Ge2N2O (space group Imm2) by DFT (PBEsol) -> computed smallest direct gap 2.805 eV
Ba2BiTaO6 (space group R-3) by DFT (PBEsol) -> computed smallest direct gap 2.488 eV; vs experiment: Ba2BiTaO6 (R-3): band gap = 3.2 eV (film, 40 nm, optical absorption)
ordered Si1.5Ge1.5N4 (space group Pm), -1.2% isotropic strain within the (001) plane by PBE0@PBE -> computed smallest direct gap 5.484 eV
In2PI (space group P-6m2) by PBE+D2 -> computed smallest direct gap 0.828 eV
ordered PbSe0.25S0.25Te0.5 (space group P4/mmm) by r²SCAN+rVV10 -> computed smallest direct gap 0.197 eV
ordered GaSe0.5S0.5 (space group P-6m2) by PBE+D4 -> computed smallest direct gap 1.035 eV
ordered Hf0.25Zr0.75O2 (space group P-4m2), +0.8% isotropic strain within the (110) plane by DFT (PBE) -> computed smallest direct gap 4.219 eV
Nb2VTaO10 (space group Cm), 5 GPa by r2SCAN meta-GGA (remark: doubtful: the cells may differ in a second way, such as a distortion that only some of them made, so their differences needn't come from the stated change) -> computed smallest direct gap 1.601 eV
gray selenium (Se), +4.5% shear deformation between [1-100] and [0001] by HSE06 hybrid DFT -> computed smallest direct gap 1.036 eV; vs experiment: unstrained Se (P3221): smallest direct gap = 1.95 eV (at an unstated temperature)
arsenopyrite-type OsAsS by revPBE -> computed smallest direct gap 1.479 eV
W2Mo2S3Se5 (space group P3m1) by HSE06@PBE -> computed smallest direct gap 1.764 eV
NaBa2LaTi4O12 (space group P4/mmm) by PBE0 -> computed smallest direct gap 3.973 eV
Sn2BiTaO6 (space group Pmm2), on the lattice of Pb2BiTaO6 by HSE06@PBE -> computed smallest direct gap 2.702 eV
SnSe (space group Pnma), on the lattice of SnS by HSE06 hybrid DFT -> computed smallest direct gap 0.857 eV; vs experiment: unstrained SnSe (orthorhombic layered, Pnma): smallest direct gap = 1.06 eV (single crystal, 300 K, spectroscopic ellipsometry)
CdI2, freestanding sheet by PBE+SOC -> computed smallest direct gap 2.453 eV
AlP (space group P6_3mc), keeping the AlAs lattice by HSE06 hybrid DFT -> computed smallest direct gap 2.910 eV; vs experiment: unstrained AlP (F-43m): smallest direct gap = 3.6 eV (298 K, at zone centre)